GaInCdS4 (No. 160); r2SCAN+rVV10; total magnetic moment per atom 0.0 μ_B/atom
SnLi2Se3 (No. 9); r2SCAN+rVV10; total magnetic moment per atom 0.0 μ_B/atom
SeO2 (No. 33); r2SCAN+rVV10; volume 14 Å3/atom; vs experimental value: SeO2 (P42/mbc): volume 14.65 Å³/atom (173 K, diffraction)
RhRbAs (No. 129); r2SCAN; bulk resistivity at room temperature 32 μΩ·cm
PbTh (No. 141); r2SCAN+rVV10; crystal density 12.06 g/cm^3; energy above the convex hull of competing phases 130 meV/atom; cohesion energy 5.09 eV/atom; DOS at the Fermi level 0.85 per eV per atom; vs experimental value: density 12.51 g/cm³ (tetragonal, related to α-ThSi2, X-ray density, X-ray powder diffraction)
RuThSi (No. 129); r2SCAN; total magnetic moment per atom 0.1 μ_B/atom
Zn2P2Se6 (No. 148); r2SCAN; energy separation between the highest and second-highest valence bands at the VBM k-point 0.65 eV; smallest vertical gap to the next band up among states near the conduction band edge 0.68 eV; minimum energy spacing between the highest and second-highest valence bands near the band edge 0.33 eV; avg. in-plane m_h* from r2SCAN 0.50 m_0
Ca3B2N4 (No. 166); r2SCAN; computed band gap E_g 2.9 eV
SnCaK2Cl6 (No. 225); r2SCAN+rVV10; crystal density 2.34 g/cm^3; energy above the convex hull of competing phases 108 meV/atom; cohesion energy 3.58 eV/atom
Ti4CdInC2 (P-6m2); PBEsol; square-wire resistivity ρ (w = 8 nm, T = 300 K) 17.7 μΩ·cm
Sn(OH)2 (Fdd2); r2SCAN+rVV10; crystal density 4.28 g/cm^3
NbScCa2O6 (No. 146); G0W0 from r2SCAN (with r2SCAN's spin-orbit coupling added); computed lowest direct energy gap at the G0W0 level including spin–orbit interaction 5.77 eV; computed ΔE_g (direct minus fundamental, SOC-corrected G0W0) 0.06 eV
MgLiCl3 (No. 148); time-dependent LDA; main peak position of the TDDFT energy-loss function 20.0 eV
AgPd2Mg (No. 225); r2SCAN; total magnetic moment per atom 0.0 μ_B/atom
Rb2PtAs2 (Cmcm); r2SCAN+rVV10 with independent particles and r2SCAN+rVV10's gap; independent-particle electronic dielectric constant 9.42; polarization anisotropy of the absorption onset 0.14 eV
Pb2RuH6 (No. 225); r2SCAN with spin-orbit coupling; r²SCAN band gap including spin–orbit coupling 1.48 eV
Tl3Sr (No. 221), compare: mixture; PBEsol against the same mixture; formation energy with respect to competing phases (PBEsol) 7 meV/atom
NaCl-type ThC; r2SCAN; electrical resistivity due to phonon scattering at 300 K in the direction of highest conductivity, calculated with r²SCAN 54.05 μΩ·cm; maximum-to-minimum directional resistivity ratio from the r²SCAN functional 1; r2SCAN electron-phonon resistivity at 77 K in the Ziman approximation 6.29 μΩ·cm; phonon-limited temperature coefficient of resistivity α (r2SCAN, 300 K) 0.392 % per K; Drude mean free time of electrons at 300 K from the r2SCAN functional 7.7 fs; ħω_p (r²SCAN) 3.42 eV
Ni2Sc2B3C2 (No. 139); r2SCAN; E_form -0.6 eV/atom
Y5Se4 (I4/m), wavelength: 633, thickness: 10; PBEsol; mean absorption cross section per unit volume of a small sphere in water at wavelengths from 700 to 1350 nm 6.4 μm² per μm³; average interband ε_2 from 800 to 2500 nm 31.2
Rb3H3O (No. 6); HSE06; computed band gap E_g 4.3 eV
defect chalcopyrite In2ZnTe4; DD-RSH-CAM with spin-orbit coupling; computed band gap E_g 1.7 eV; vs experimental value: band gap 1.4 eV (roughly, a direct gap, at an unstated temperature, by optical absorption)
TaCu2NaSe4 (No. 111); r2SCAN+rVV10; min. optical phonon freq. (Γ point) 65 cm⁻¹; wavenumber of the highest vibrational mode at the Brillouin zone center with TO–LO splitting 309 cm⁻¹
RbMoO6I (No. 33); r2SCAN; total magnetic moment per atom 0.0 μ_B/atom
YBiI6 (R3); r2SCAN; crystal density 4.77 g/cm^3; energy above the convex hull of competing phases 1 meV/atom; cohesion energy 2.83 eV/atom
MgInGaS4 (R3m); r2SCAN+rVV10; E_form -1.0 eV/atom
BaCaAs2O7 (P21/c); r2SCAN+rVV10; crystal density 4.11 g/cm^3; energy above the convex hull of competing phases 32 meV/atom; cohesion energy 5.08 eV/atom
In2CaTe (No. 123), wavelength: 633, thickness: 10; PBEsol; minimum plasma energy over polarizations 0.28 eV; plasma frequency anisotropy ω_p,mid/ω_p,max along the principal axes 1; 633 nm reflectivity 63 %; −ε_1/ε_2 at 633 nm 0.03; lightness in CIE L*a*b* colour space 82; color coordinate a* 2
K2TeS2 (No. 36); r2SCAN+rVV10; volume 29 Å3/atom
ScTlTe2 (No. 166); r2SCAN+rVV10; crystal density 6.73 g/cm^3; energy above the convex hull of competing phases -50 meV/atom; cohesion energy 3.97 eV/atom
AlLuF6 (No. 29); r2SCAN; total (electronic + ionic) dielectric constant 5
TiSe2O6 (No. 14); HSE06, on the structure from r2SCAN, of the electrons alone, at long wavelengths; HSE06-calculated refractive-index anisotropy Δn 0.207; HSE06 refractive index 1.996